GGA-PBE predicts that a (111) film of Fe (about 8 Å thick, with Ag for the outermost Fe) has a work function of 4.16 eV.
SevenNet-0+D3(BJ) (machine-learned potential) gives a neutral O vacancy defect (site 3 of 4) in ordered Ge0.5Si0.5O2 [P2_1] (24 atoms per supercell, pure elements as reference) a formation energy of 5.24 eV.
GGA-PBEsol predicts that LaBiOSe2 [P4/nmm] has a calculated smallest direct gap of 0.642 eV.
DFT-LDA gives the (110) surface of AgAlTe2 [I-42d] (8.8 Å film) a surface energy of 0.42 J/m².
GGA-PBEsol predicts that the (0001) surface of Tl [P63/mmc] (13.9 Å film) has a work function of 3.57 eV. Measurements on Tl (P63/mmc) find a work function of 3.8 eV (photoelectric).
GGA-PBEsol gives Al6TaTi [C2/m] a shortest distance between two atoms of 2.684 Å.
GGA-PBE gives a neutral Pt-on-Au antisite defect (next to 4 Au and 8 Pt) in Au3Pt5 [I4/mmm] (supercell size: 32 atoms, chemical potential limit: Au-rich) a formation energy of -0.12 eV.
GLLB-SC predicts that a 2D sheet of hexagonal MoTe2 (number of layers: 1) has a calculated smallest direct gap of 1.582 eV. When bulk MoTe2 (P63/mmc) is measured, the smallest direct gap is 1.03 eV (room-temperature photoluminescence).
GGA-PBE predicts that CuLiNaO8W2 [P1] has a magnetic moment of 0.08 μB per atom.
GGA-PBEsol predicts that a (11-20) slab of CTaTi [P3m1] (9.2 Å slab) has a calculated band gap of 0.00 eV.
GGA-PBE predicts that FeSi-type OsSi [P213] has a volume of 13.8 Å³ per atom. As measured, OsSi (P213) has a volume of 13.22 Å³/atom (diffraction).
PET-OMAD-S (machine-learned potential) predicts that a (0 0 1) slab of AgAs2 [Pnnm] (4.5 Å slab) has a surface energy of 0.68 J/m².
PBE+D3(BJ) predicts that a 2D sheet of SSb2SeTe [P2/m] (number of layers: 1) has a cleavage energy of 0.39 J/m².
GGA-PBEsol predicts that a Cl atom occupying a Te lattice site in ordered CdSe0.75Te0.25 [P4/mmm] (site fraction 1/4) (remark: doubtful: the average over energy may be far from the value at the Fermi level itself, and can even change the other way) has a density of states within about 0.4 eV of the Fermi level of 0.153 states/eV per atom.
DFT-LDA predicts that a (1 1 0) slab of CoGePdSi [P4mm] (9.3 Å slab) (remark: doubtful: it includes the strain energy of another functional's geometry) has a surface energy of 1.26 J/m².
r²SCAN predicts that a neutral Si vacancy defect (site 2 of 5) in ordered Ge0.5Si2.5N4 [Pm] (periodic cell with 28 atoms) (remark: doubtful) has a net spin moment of the cell of 4 μB.
GGA-PBE predicts that a neutral Al vacancy defect (site 2 of 4) in Al5Ti3 [Pmmm] (supercell size: 32 atoms, chemical potential limit: Al-rich) (remark: doubtful: it includes the strain energy of another functional's geometry) has a formation energy of 1.77 eV.
r²SCAN+D3(BJ) gives a 2D sheet of ordered Zn0.75Cd0.25Cl2 [R-3m] (number of layers: 1) an ionization energy of 8.16 eV.
PET-MAD-S 1.6 (machine-learned potential) gives a neutral Hf vacancy in HfTiN2 [P4/mmm] (32-atom cell, from the pure elements) a formation energy of 2.85 eV.
PBE+D3(BJ) predicts that a 2D sheet of epsilon-InSe (3L) has an electron affinity of 4.70 eV. When InSe (layered, R3m) is measured, the electron affinity is 4.45 eV (few layers).
DFT-LDA predicts that a (1 1 0) slab of AsGa (22.0 Å slab) has an ionization energy of 5.08 eV. Measurements on it find an ionisation energy of 5.4 eV (single crystal, (110) face, cleaved surface, photoelectric yield spectra).
MACE-MPA-0 (machine-learned potential) gives InO3Sc [R3c] an elastic constant C44 of 70.88 GPa.
PET-OMat-S+D3(BJ) (machine-learned potential) predicts that a sheet of BiVC2 [P63mc] (1 layer) has a cleavage energy of 0.63 J/m².
PET-MAD-S 1.6 (machine-learned potential) gives ordered K0.25Rb0.75Bi2 [P-4m2] a shear modulus (Hill average) of 10.69 GPa, a Young's modulus (Hill average) of 28.58 GPa, a highest zone-centre vibration of the computed cell of 104.6 cm⁻¹, a Poisson's ratio (Hill average) of 0.336, a longitudinal speed of sound in a polycrystal of 2.423 km/s and a transverse speed of sound in a polycrystal of 1.203 km/s.